crystal & symmetry & case & method & result & observed \\
\hline
CaSeO3 & P21/c & In substituting for Se, 1 in 8 & DFT-HSE06 & substitutional energy 1.79 eV & - \\
MnPbBr$_4$ & P2/m, No. 10 & 2D form, N = 3 layers & DFT (LDA) & VBM depth below vacuum 6.19 eV & - \\
Zn$_3$Cd$_2$S$_3$Se$_2$ & Imm2, No. 44 & S$_\text{i}^{0}$ defect, 30-site supercell & DFT-PBEsol & computed largest gap near E$_F$ 0.805 eV; computed E$_{LUMO}$ − E$_{HOMO}$ 0.805 eV & - \\
Ag$_2$BeSiSe$_4$ & I$\bar{4}$, No. 82 & - & DFT-r2SCAN & computed band-gap energy 1.85 eV & - \\
Sn$_4$FeMn & I422, No. 97 & - & DFT-HSE06 & net spin moment 0.90 Bohr magnetons per atom & - \\
Ti2PtAl3 & P63/mmc & - & DFT-r2SCAN & density of states within about 0.4 eV of the Fermi energy 0.527 states/eV per atom; near-E$_F$ spin polarization -16.23 %; maximum local spin moment 0.910 Bohr magnetons & - \\
DyMn2Ge2 & I4/mmm & - & DFT-r2SCAN & net spin moment 2.46 Bohr magnetons per atom & - \\
BaCrP2O7 & P-1 & - & SevenNet-0 (machine-learned potential) & volume 13.8 A^3/atom & volume 13.11 Å³/atom (diffraction) \\
RuW$_3$Ta$_4$ & Pmmm, No. 47 & N$_\text{i}^{0}$ defect, 32-atom host supercell, chemical potentials taken from the elemental phases & DFT-r2SCAN & E$_f$ -0.67 eV & - \\
GaPtTi & P6$_3$/mmc, No. 194 & (11$\bar{2}$0) surface plane, 4.4 Å thick layer & PET-MAD-S 1.6 (machine-learned potential) & surface energy per unit area 1.80 J/m² & - \\
AlInCl$_6$ & C2, No. 5 & - & rVV10 & orientationally averaged effective hole mass (harmonic average) 2.071 mₑ; Hill shear modulus 9.96 GPa; Hill Young's modulus E$_H$ 25.63 GPa; Voigt-Reuss-Hill Poisson ratio ν$_{VRH}$ 0.287 & - \\
Y10Sn3As3 & P-62m & neutral O interstitial, 32-atom cell, from the pure elements & r²SCAN+D3(BJ) & E$_f$ -6.05 eV & - \\